## Pt2GeSi (100) surface in #51, film thickness 9.8 Å
PET-OMat-S (machine-learned potential) results
surface energy: 0.50 J/m²

## cubic perovskite CsSnCl3
DFT-PBEsol results
volume: 33.7 Å³ per atom
experimental value: volume 33.35 Å³/atom (diffraction)

## FeBr3 in #148, neutral Fe monovacancy (VFe), Fe-rich chemical potentials, 32 atoms per supercell, biaxial ε∥ = -2.4% in (0001)
r2SCAN+rVV10 results
remark: doubtful: it includes the strain energy of another functional's geometry
formation energy: 5.06 eV

## In2TeSe in #160
MACE-MPA-0+D3(BJ) (machine-learned potential) results
remark: without LO-TO splitting
highest zone-center phonon frequency: 202 cm⁻¹

## 2H-CuInO2 in #194
DFT-PBE results
lattice constant a: 3.360 Å
lattice constant c: 11.64 Å
density: 6.138 g/cm³
mean distance to the nearest neighbour: 1.938 Å
shortest distance between two atoms: 1.846 Å

## Sc2InN3 in Immm, (010) surface, 4.5 Å film
DFT-PBEsol results
surface energy: 1.08 J/m²

## rock-salt AgCl in Fm-3m
DFT-r2SCAN results
remark: doubtful: it includes the strain energy of another functional's geometry
formation energy: -0.62 eV per atom
experimental value: formation enthalpy -127.01 kJ/mol (298.15 K)

## MoPI in #186, two-dimensional structure, 3 monolayers
r2SCAN+D3(BJ) results
cleavage energy: 1.04 J/m²

## chalcopyrite CdSnAs2 (110) surface, film thickness 6.5 Å
DFT-HSE06 results
theoretical band gap: 0.75 eV
experimental value: bulk CdSnAs2 (chalcopyrite, I-42d): band gap 0.26 eV

## NiAl7 in P-1, neutral Ni vacancy, 32-atom cell
DFT-r2SCAN results
density of states within about 0.4 eV of the Fermi level: 0.379 states/eV per atom

## In3P2As in #156, neutral In monovacancy (VIn) (next to 3 As and 1 P), 24-atom supercell, referenced to the pure elements
rev-vdW-DF2 results
remark: doubtful: it includes the strain energy of another functional's geometry
formation energy: 2.98 eV

## ScGaAlN3 in #44, neutral Ga-on-Al antisite defect (GaAl), 30-site supercell
DFT-PBE results
mean outward shift of the defect site's first shell of neighbours: 0.053 Å
largest shift of a host atom: 0.071 Å

## GaAlAsSb in #25, Ti substituting for Al (TiAl), -3% equibiaxial strain parallel to (001), a {001} plane of the underlying tetragonal lattice, Ti doping level 25%
mBJ results
net spin moment of the cell: 1 μB
largest spin moment on one atom: 0.752 μB

## Pb3S2Se in P-3m1, (11-20) surface, 4.2 Å film
LAK results
theoretical band gap: 2.01 eV

## alpha-GeSe in Pnma, sheet, 1 layer
DFT-PBEsol results
electron affinity: 3.48 eV
experimental value: GeSe (Pnma): electron affinity 4.27 eV (ionisation energy less the band gap)

## TiCuAl in #156, Zn substituting for Cu (ZnCu), 25% Zn-doped
DFT-PBE results
lattice constant a: 2.783 Å
lattice constant c: 6.823 Å
mean distance from the doped site to its 12 nearest neighbours: 2.772 Å
change in volume per atom: 1.703 %